Formula  Space group  System  Theory  Remark  Computed E_g [eV]  experimental value
CuAl3TeS4  P1  -  HSE06  -  3.2  -
delafossite AgScO₂  R3̄m  -  DD-r2SCANH with spin-orbit coupling  -  4.0  optical gap = 3.8 eV (powder, diffuse reflectance)
hafnium molybdate  P3̄1c  -  HSE06  -  4.7  -
NaSiBO₄  I4̄  -  r2SCAN  -  6.7  -
GaGe₂Bi  I4̄2d  -  HSE06 with spin-orbit coupling  -  0.0  -
AgScS₂  Pnma  -  HSE06  -  2.4  -
TlBi4In7S18  Pm  -  HSE06+D3  -  2.1  -
Li₅AuO₄  C2/m  -  DD-r2SCANH with spin-orbit coupling  -  5.2  -
BeZnSi₂As₄  Pc  -  HSE06  -  1.7  -
Zr₈B₅AsN₄  P6₃/mmc  -  r2SCAN  -  0.0  -
ordered CdGa₀.₅Al₀.₅AsS  P2₁  start: HSE06  G₀W₀@HSE06 with spin-orbit coupling  -  2.4  -
dolomite-type MgSn(BO₃)₂  -  -  DD-r2SCANH with spin-orbit coupling  -  7.7  -
LiInN  P6₃/mmc  -  HSE06  -  1.6  -
BeS₂O₇  P4̄2₁m  -  HSE06  -  8.0  -
YBiS₃  Pnma  -  HSE06  -  2.4  -
Cs₅AsS₄F₂  Cm  -  HSEsol  -  3.3  -
LiCe₂Os₃  C2/m  -  r2SCAN  -  0.0  -
SrSmInSeS₃  Pnma  -  HSE06  4f levels left out  2.4  -
Ag₁₅Pd₂Ir₁₅S₃₂  R3̄m  -  r2SCANh  -  1.1  -
Nb₃Se₂  I4/mmm  -  rev-vdW-DF2  -  0.0  -
chalcopyrite copper indium diselenide  -  -  HSE06  -  0.8  band gap = 1.01 eV (chalcopyrite, quoted experimental gap-composition relation)
LiAl7As6Se2  Pmc21  -  G0W0 with spin-orbit coupling  -  2.9  -
ordered Na₀.₅Li₂.₅Ga₃.₅Al₀.₅SbTe₆  P1  -  HSE06  -  2.0  -
Mg₈Zn₈Sn₇Ge₉AsN₃₁  P1  -  HSEsol  -  2.1  -